Computed values

Task: estimate the HSE06 hybrid DFT result for MAX-phase V2GeC.
Answer: ΔH_f -0.57 eV/atom

Q: What does DFT-LDA give for Be3Mn4Si3O12S in #218?
A: The atomic volume is 11.6 Å^3/atom.
When it is measured, the volume is 12.14 Å³/atom (diffraction).

Task: estimate the RPA result for L12 PdAu3 in #221 (r²SCAN-relaxed geometry).
Answer: cohesive energy (E_c) 3.43 eV/atom

Task: estimate the PBE+D3 result for scheelite-type sodium periodate in #88.
Answer: static ε_r 8.7
In the lab, it shows a static permittivity of 6.3 (scheelite structure, polycrystal, 298 K).

Task: estimate the PBE0 result for ThO2 in Fm-3m.
Answer: computed band gap 6.88 eV
Experimentally, it has a band gap of 5.75 eV.

Q: What does LAK give for D019 yttrium trialuminide in #194?
A: The length of lattice vector a is 6.354 Å and the unit-cell edge length c is 4.543 Å.
In the lab, it shows a = 6.299, c = 4.584 Å (hexagonal, low-temperature).

Task: estimate the r2SCAN meta-GGA result for B2 RuGa in #221.
Answer: length of lattice vector a 2.998 Å
Experiment gives it a = 3.01 Å (diffraction).

Task: estimate the rVV10 result for V2CAs in P63/mmc.
Answer: magnetic moment 0.00 Bohr magnetons per atom

Q: What does OFR2 give for β-manganese sulfide?
A: The atomic volume is 20.0 Å^3/atom.
Measurements on it find a volume of 21.95 Å³/atom (diffraction).

Q: What does r2SCAN meta-GGA give for HfB2O5 in #14?
A: The cohesive energy (E_c) is 7.14 eV/atom.

Q: What does r²SCANh give for Be (beryllium) in #194 (remark: without LO-TO splitting)?
A: The maximum zone-center phonon frequency (no LO-TO splitting) is 720 cm^-1.

Q: What does optB86b-vdW give for CoF2 (cobalt(II) fluoride) in #136?
A: The atomic volume is 11.7 Å^3/atom.
As measured, it has a volume of 11.68 Å³/atom (diffraction).

Task: estimate the rVV10, Reuss's bound, as under hydrostatic pressure result for orthorhombic tin selenide in #62.
Answer: bulk modulus B 28 GPa
Experimentally, SnSe (Pnma) has a bulk modulus of 39.8 GPa (GeS-type orthorhombic (Phase I), powder, 300 K, EOS fit to synchrotron XRD P-V data).

Task: estimate the r²SCAN+D3 result for tetragonal barium tungstate (remark: of the electrons alone, at long wavelengths).
Answer: RI 1.82 and double refraction 0.000208
Experimentally, it has a refractive index of 1.84 (tetragonal, at 1064 nm).

Task: estimate the PBE0 result for Na2Ti2Sb2O in #139.
Answer: atomic volume 20.8 Å^3/atom
As measured, Na2Ti2Sb2O (I4/mmm) has a volume of 20.40 Å³/atom (diffraction).

Task: estimate the GGA-PBE result for perovskite KNiF3 in Pm-3m (remark: in its own antiferromagnetic order).
Answer: magnetic moment 0.00 Bohr magnetons per atom

Q: What does B3LYP give for B3 beryllium sulfide?
A: The length of lattice vector a is 4.898 Å.
As measured, it has a = 4.85 Å (zincblende, 298 K).

Task: estimate the HSE06 hybrid DFT result for tetragonal bismuth oxybromide.
Answer: computed band gap 3.28 eV
Experimentally, it has a band gap of 2.75 eV.

Q: What does PBE0 give for jacobsite (manganese ferrite) (remark: of the electrons alone, at long wavelengths)?
A: The RI is 2.29 and the double refraction is 0.000.
Experiment gives it a refractive index of 2.3 (jacobsite, at 589 nm).

Q: What does PBE+D3 give for MnPS3 (manganese phosphorus trisulfide) in #12 (remark: D3 may have made this false)?
A: The atomic volume is 19.5 Å^3/atom.

Q: What does vdW-DF3-opt2 give for m-lithium zirconate?
A: The ΔH_f is -2.93 eV/atom.
In experiments on it, the formation enthalpy is -1760.2 kJ/mol (298.15 K).

Q: What does revPBE+D3 give for La2ZrS5 in #62?
A: The computed band gap is 1.11 eV.

Q: What does BEEF-vdW give for L12 scandium trialuminide?
A: The atomic volume is 17.2 Å^3/atom.

Q: What does PBE+D3 give for alpha-zirconium tungstate (remark: D3 may have made this false)?
A: The length of lattice vector a is 9.241 Å.
Experimentally, ZrW2O8 (P213) has a = 9.158 Å (cubic).